| crystal | symmetry | system | experiment | theory | remark | e-ph coupling constant | conduction-electron mean free path at 300 K [nm] |
|---|---|---|---|---|---|---|---|
| rock-salt ScP | Fm-3m | - | - | DFT (PBEsol) | - | 0.118 | 30.56 |
| B2 IrAl | Pm-3m | - | - | DFT (r2SCAN) | - | 0.098 | 122.6 |
| B2 YZn | Pm-3m | - | - | DFT (PBEsol) | - | 0.780 | 1.962 |
| MgCu2-type LuAl2 | - | - | - | DFT (PBEsol) | - | 0.380 | 6.680 |
| cubic Ag | No. 225 | - | electron–phonon coupling constant = 0.13 (recommended thermodynamic lambda) | DFT (r2SCAN) | - | 0.140 | 49.38 |
| ZnIn2 | Fm-3m | on the lattice of AuIn2 | - | DFT (PBEsol) | - | 0.572 | 10.79 |
| cubic In2 Pt1 | No. 225 | - | - | DFT (r2SCAN) | - | 0.331 | 17.61 |
| cubic Al1 Zr3 | No. 221 | - | - | DFT (r2SCAN) | - | 0.445 | 4.329 |
| C54 TiSi2 | - | +1% biaxial strain in the (001) plane | - | DFT (PBEsol) | - | 0.285 | 11.79 |
| hcp Y | No. 194 | -1.5% biaxial strain in the (11-20) plane | unstrained Y (α, P63/mmc): electron–phonon coupling constant = 0.3 | DFT (PBEsol) | - | 0.696 | 2.195 |
| V | Im-3m | +0.75% biaxial strain in the (110) plane | unstrained V (Im-3m): electron–phonon coupling constant = 0.6 (empirical, from tunnelling, Tc and specific heat) | DFT (r2SCAN) | doubtful | 1.889 | 1.339 |
| C15 ScAl2 | Fd-3m | - | - | DFT (PBEsol) | - | 0.267 | 8.181 |
| cubic Ba | No. 229 | - | - | DFT (PBEsol) | - | 0.273 | 9.324 |
| B2 RuTi | - | - | - | DFT (PBEsol) | - | 0.140 | 34.07 |
| body-centered cubic Mo | - | at 2.5 GPa | Mo (bcc, Im-3m) at ambient pressure: electron–phonon coupling constant = 0.41 | DFT (r2SCAN) | - | 0.417 | 13.51 |
| AlB2-type MgB2 | P6/mmm | -1.5% uniaxial strain along [11-20], other dimensions held | unstrained MgB2 (P6/mmm): electron–phonon coupling constant = 0.89 (polycrystal, 87.7% dense, by McMillan's formula, McMillan formula with Tc = 39 K) | DFT (PBEsol) | - | 0.583 | 20.04 |